{"formula": "hexagonal CsSnP", "sg": "P63mc", "xc": "HSE", "calculated band gap [eV]": 0.97}
{"formula": "hexagonal WSeS (tungsten sulfoselenide)", "sg": "P-6m2", "case": "4 + 4 superlattice", "xc": "DFT-LDA", "mean electron effective mass [m_e]": 0.53}
{"formula": "hexagonal MnFe2Co", "sg": "P-6m2", "xc": "MEAM (force field)", "shear modulus (Hill average) [GPa]": 52.07, "Young's modulus (Hill average) [GPa]": 142.3, "elastic constant C11 [GPa]": 249.7, "elastic constant C12 [GPa]": 146.4, "elastic constant C13 [GPa]": 127.7, "elastic constant C33 [GPa]": 296.9}
{"formula": "anatase hafnium dioxide", "sg": "I41/amd", "xc": "PBE0@PBE", "calculated band gap [eV]": 6.99, "measured": "HfO2 (phase not stated): band gap = 5.65 eV (300 K)"}
{"formula": "orthorhombic Cd2Sn2SSe2Te", "sg": "Pmm2", "case": "4 + 4 superlattice", "xc": "GGA-PBEsol", "volume [Å³/atom]": 24.8}
{"formula": "Sr2SeS", "sg": "P4/mmm", "case": "3 + 3 superlattice", "xc": "GGA-PBE", "volume [Å³/atom]": 29.6}
{"formula": "SnS2", "case": "sheet, two layers, parallel, S over S", "xc": "PBE+D3(BJ)", "binding energy of the two layers [J/m²]": 0.187}
{"formula": "tetragonal CdZnS2", "sg": "P-4m2", "xc": "AM05", "calculated band gap [eV]": 1.35}
{"formula": "trigonal ZrSnS2Se2", "sg": "P3m1", "xc": "DFT-LDA", "formation energy [eV/atom]": -0.99}
{"formula": "InSe (indium monoselenide)", "case": "free-standing 2D crystal", "xc": "HSE06@PBE", "calculated band gap [eV]": 2.32}
{"formula": "A15 niobium stannide", "sg": "Pm-3n", "xc": "GGA-PBEsol", "formation energy [eV/atom]": -0.23, "measured": "NbSn0.3333 (alloy, Pm-3n): formation enthalpy = -21.59 kJ/mol (298 K, Knudsen effusion mass spectrometry at high temperature)"}
{"formula": "monoclinic TaSnSe2S2", "sg": "Pm", "case": "1 + 1 superlattice", "xc": "GGA-PBE", "density of states within about 0.4 eV of the Fermi level [states/eV per atom]": 0.319}
{"formula": "zinc-blende AlAs", "sg": "F-43m", "xc": "DFT-LDA", "volume [Å³/atom]": 22.6, "measured": "volume = 22.67 Å³/atom (diffraction)"}
{"formula": "hexagonal LaGe2 (lanthanum digermanide)", "sg": "P6/mmm", "xc": "GGA-PBEsol", "volume [Å³/atom]": 23.2}
{"formula": "tetragonal MgCdSe2", "sg": "I-42d", "xc": "GGA-PBEsol", "mean electron effective mass [m_e]": 0.14}
{"formula": "MoS2", "case": "sheet, two layers, parallel, S over a hollow", "xc": "LAK", "remark": "doubtful", "electron affinity [eV]": 4.23}
{"formula": "hexagonal MoTeSe", "sg": "P63mc", "xc": "rev-vdW-DF2", "density [g/cm³]": 7.310, "mean distance to the nearest neighbour [Å]": 2.612, "lattice constant a [Å]": 3.424, "lattice constant c [Å]": 13.53, "mean distance from Mo to its 6 nearest neighbours [Å]": 2.642}
{"formula": "monoclinic CuAgPdSn", "sg": "P21", "case": "2 + 2 superlattice", "xc": "r²SCAN", "remark": "doubtful: it includes the strain energy of another functional's geometry", "formation energy [eV/atom]": -0.15}
{"formula": "rhombohedral In2Al2PAs3", "sg": "R3m", "xc": "GGA-PBE", "calculated band gap [eV]": 0.46}
{"formula": "PtNiSe2", "case": "free-standing 2D crystal, two layers, parallel, Se over Ni", "xc": "optB88-vdW", "density of states within about 0.2 eV of the Fermi level [states/eV per atom]": 0.644}
{"formula": "trigonal HgZnSeS", "sg": "P3m1", "xc": "GGA-PBEsol", "volume [Å³/atom]": 23.8}
{"formula": "orthorhombic CsLaZr2O6", "sg": "Amm2", "xc": "r²SCAN", "hole mass (harmonic mean over directions) [m_e]": 1.408}
{"formula": "monoclinic TaVNb2C2N2", "sg": "Pm", "case": "2 + 2 superlattice", "xc": "GGA-PBEsol", "density of states within about 0.4 eV of the Fermi level [states/eV per atom]": 0.558}
{"formula": "rhombohedral Hf3CN", "sg": "R32", "xc": "GGA-PBE", "density of states within about 0.4 eV of the Fermi level [states/eV per atom]": 0.553}